1. AuGaSe2 [Pna21], (010) surface, 8.5 Å film: optB86b-vdW ionization potential 5.65 eV
2. LaAuS₂ [C2/m]: DFT (r2SCAN) V/N 28.5 Å³/atom
3. BaEuFe₂O₅ [P4/mmm], neutral O self-interstitial, calculated in a cell of 36 atoms: DFT-PBEsol (remark: not the ground state) maximum host-atom displacement Δr_max 0.129 Å
4. Pd₇BiTe₂ [I4/mmm]: DFT-PBEsol (remark: without LO-TO splitting) highest phonon wavenumber at q = 0 (without LO–TO splitting) 193 cm-1
5. MgNiSi₃ [I4mm], neutral Si-site vacancy (5-fold site), calculated in a cell of 25 atoms: DFT (LDA) average DOS within approximately ±0.4 eV of the Fermi level 0.380 states/eV per atom
6. stannite-type copper cobalt tin selenide: PBEsol+DMFT maximum long-time d-shell magnetic moment in the paramagnetic phase 2.828 Bohr magnetons, max. instantaneous d moment 2.876 Bohr magnetons
7. hafnium dioxide [C2/m], (100) facet, 7.7 Å slab: OFR2 ionization potential 6.89 eV
8. Cd₇S₅Se₂ [I-4m2], substitutional Br on the Se site, site fraction 1/4: DFT-PBEsol energy of substitution 0.62 eV
9. triclinic CuWO4 [P-1], Nb substituting for W, 1 in 4: DFT (r2SCAN) (remark: not the ground state) cell parameter a 4.724 Å, lattice parameter b 4.903 Å, length of lattice vector c 5.861 Å, average nearest-neighbor distance at the 6-coordinate dopant site 2.014 Å, volumetric strain based on volume per atom 0.294 %
10. La5In3O [Fmmm]: hybrid DFT (HSE06) average DOS within approximately ±0.4 eV of the Fermi level 0.648 states/eV per atom
11. NbV3Mo2Al2 [C2]: DFT-PBEsol average DOS within approximately ±0.4 eV of the Fermi level 1.151 states/eV per atom, ΔH_mix relative to V₂MoAl (Ama2) and Nb₂MoAl (Ama2) 10.40 meV/atom
12. Ti₃Ta₂NbRu₆ [I4mm], neutral Ru-on-Ti antisite (site 3 of 3), calculated in a cell of 24 atoms: hybrid DFT (HSE06) average DOS within approximately ±0.4 eV of the Fermi level 0.331 states/eV per atom
13. chalcopyrite silver indium ditelluride: hybrid DFT (HSE06) V/N 34.2 Å³/atom; vs measured: volume = 33.02 Å³/atom (diffraction)
14. SrRhGe2Si [I4mm], neutral Ge vacancy, 25-atom cell: HISS average DOS within approximately ±0.4 eV of the Fermi level 0.334 states/eV per atom
15. CaMgF4 [C2/c], (110) surface, 9.6 Å film: DFT-PBEsol surface energy per unit area 0.65 J m⁻²
16. Sr3SiO5 [P4/ncc], Rb substituting for Sr (6-fold site), 1 in 12: hybrid DFT (HSE06) (remark: doubtful) total magnetization of the cell 1 Bohr magnetons
17. CsCr₅S₈ [C2/m], neutral interstitial He, calculated in a cell of 28 atoms: SOGGA (remark: not the ground state) total magnetization of the cell 30 Bohr magnetons, largest atomic spin magnetic moment 2.935 Bohr magnetons
18. Ba2PdPH [P21/m], (010) surface, 4.4 Å film: hybrid DFT (HSE06) calculated direct gap Eg,dir 1.994 eV
19. Sr₃CaAu₈Al₄ [Imm2]: DFT-PBEsol heat of formation -0.64 eV atom⁻¹
20. RuAl2 [Fddd], O substituting for Al, 1 in 16: MACE-MPA-0 (machine-learned potential) energy of substitution 0.85 eV
21. Ba2Pt4Ga3Sb [C222], Zn substituting for Pt (site 1 of 3), 1 in 12: r2SCAN+SOC average DOS within approximately ±0.4 eV of the Fermi level 0.400 states/eV per atom
22. LaCuNiGe2 [P4/nmm], (100) surface, 4.2 Å film: DFT-PBEsol average DOS within approximately ±0.2 eV of the Fermi level 0.484 states/eV per atom
23. Cs₂ZrBr₅I [I4mm], substitutional K on the Cs site, site fraction 1/8: r2SCAN+D3(BJ)-ATM energy of substitution 0.51 eV
24. NiSn4 [Ccce]: PET-OMat-S (machine-learned potential) heat of formation -0.11 eV atom⁻¹